[PBEsol] Na2CaHfTe4 (space group P2/m), at 8 GPa: V/N = 24.9 Å^3/atom
[PBEsol] Na2MgHgF6 (space group R3): stiffness matrix element C33 = 71.93 GPa, stiffness matrix element C44 = 22.32 GPa, VRH Poisson's ratio = 0.346, polycrystalline longitudinal sound velocity = 4.295 km s⁻¹, transverse elastic wave velocity in the polycrystal = 2.083 km s⁻¹, Debye temperature (elastic) = 293.3 K
[MGGAC] Ba3SrO4 (space group Pm-3m), +1.5% shear strain between [110] and [001]: calculated minimum vertical band gap = 2.633 eV
[PBEsol] Au7Zn (space group Fm-3m): bulk resistivity at room temperature = 7.5 μΩ·cm
[HISS] InGa6P7 (space group I-4m2): calculated band gap = 2.48 eV
[HSE06] AlIn3N2PAs (space group P1), uniaxially strained by -2% along [001]: wavenumber of the lowest-lying optical phonon at the Brillouin zone centre (negative if imaginary) = 83.12 1/cm
[LDA] Hf3C2 (space group P-3m1): density of states within about 0.2 eV of the Fermi energy = 0.452 states/eV per atom
[HSE06] Mg2AgSb (space group Fm-3m): calculated band gap = 0.00 eV
[RPA@r2SCAN] Ti2CuB2 (space group Cmmm): ΔH_f = -0.65 eV atom⁻¹
[PBEsol] In3PAsSb (space group Imm2): ΔH_f = -0.13 eV atom⁻¹
[PET-OMat-S (machine-learned potential)] Pt6AgSb (space group Fm-3m), at the lattice parameters of Pt6CuSb: wavenumber of the lowest-lying optical phonon at the Brillouin zone centre (negative if imaginary) = 33.47 1/cm
[MACE-MPA-0 (machine-learned potential)] Ga5In3N8 (space group P3m1): V/N = 13.3 Å^3/atom
[WC] diamond cubic Sn, uniaxially strained by +0.8% along [001]: density of states within about 0.2 eV of the Fermi energy = 0.083 states/eV per atom
[PBEsol] FeCuN (space group P4/nmm), at a pressure of 4 GPa: V/N = 9.4 Å^3/atom
[r2SCAN] SrRu2O6 (space group P-31m), shear strain of +0.75% between the [1-100] and [0001] directions: calculated band gap = 0.00 eV [experiment: unstrained SrRu2O6 (P-31m): band gap 0.4 eV (single crystal, 10 K, Ru L3 RIXS)]
[HSE06] MgScTa (space group I4mm): ΔH_f = 0.09 eV atom⁻¹
[PBEsol] La3Ni2O6 (space group I4/mmm) (remark: without LO-TO splitting): highest optical phonon frequency at Γ = 491 1/cm
[HSE06] Hf3N4 (space group C2/m), -0.75% biaxial strain in the (001) plane: calculated minimum vertical band gap = 1.904 eV [experiment: unstrained Hf3N4 (I-43d): band gap 2.05 eV (soft X-ray absorption and emission spectroscopy)]
[MACE-MPA-0 (machine-learned potential)] NbMn4Cd (space group F-43m): incompressibility = 156 GPa
[PBEsol] MoVAl6 (space group P4/mmm) (remark: without LO-TO splitting): highest optical phonon frequency at Γ = 389 1/cm
[MS-B86bl] BaMg2N2 (space group P-3m1): V/N = 16.0 Å^3/atom
[PBEsol] Pd2Te (space group P6_3/mmc): ρλ along the c-axis = 8.960 10⁻¹⁶ Ω m²
[r2SCAN] TaSi (space group P-6m2): V/N = 15.9 Å^3/atom
[PBEsol] AlB2-type ZrB2 (remark: without LO-TO splitting): highest optical phonon frequency at Γ = 793 1/cm
[PET-MAD-S 1.6 (machine-learned potential)] Sc4SbTe4 (space group C2/m), uniaxially strained by -1% along [001] (remark: without LO-TO splitting): highest optical phonon frequency at Γ = 223 1/cm
[PET-OMAD-S (machine-learned potential)] SnGe2STe2 (space group P3m1) (remark: without LO-TO splitting): highest optical phonon frequency at Γ = 200 1/cm
[optB86b-vdW] Mg4SnTe5 (space group I4/mmm) (remark: doubtful: it includes the strain energy of another functional's geometry): ΔH_f = -0.73 eV atom⁻¹
[PET-OMat-S (machine-learned potential)] wurtzite GaN (space group P63mc): κ_l,avg (300 K) = 190.5 W/m·K, lattice thermal conductivity perpendicular to the c axis at 300 K = 192.6 W/m·K, c-axis component of the lattice thermal conductivity tensor at 300 K = 186.1 W/m·K, lattice thermal conductivity (κ_xx + κ_yy + κ_zz)/3 at 300 K with one isotope per element = 251.0 W/m·K [experiment: thermal conductivity 210 W/(m K) (300 K), thermal conductivity 2 W/(cm K) (single crystal, 1e+18 carriers per cm³, in the basal plane, 298 K, n-type, laser flash), thermal conductivity 2 W/(cm K) (single crystal, 1e+18 carriers per cm³, along c, 298 K, n-type, laser flash)]
[r2SCAN] BaInSb (space group Cmc2_1) (remark: doubtful): average high-frequency dielectric constant = 12.93, long-wavelength index of refraction (isotropic average) = 3.596
[PBEsol] CsKLi2Se2 (space group P4mm) (remark: without LO-TO splitting): highest optical phonon frequency at Γ = 362 1/cm
[PBEsol] CsLiSnBr4Cl2 (space group C2): wavenumber of the lowest-lying optical phonon at the Brillouin zone centre (negative if imaginary) = 28.38 1/cm, average high-frequency dielectric constant = 3.046, long-wavelength index of refraction (isotropic average) = 1.745
[r2SCAN] CaPtGeH (space group P4/nmm): ρ = 7.812 g/cc, mean nearest-neighbour (NN) spacing = 2.423 Å, a-axis lattice constant = 4.124 Å, unit cell dimension c = 7.720 Å, average Pt-site bond length (4 nearest neighbors) = 2.507 Å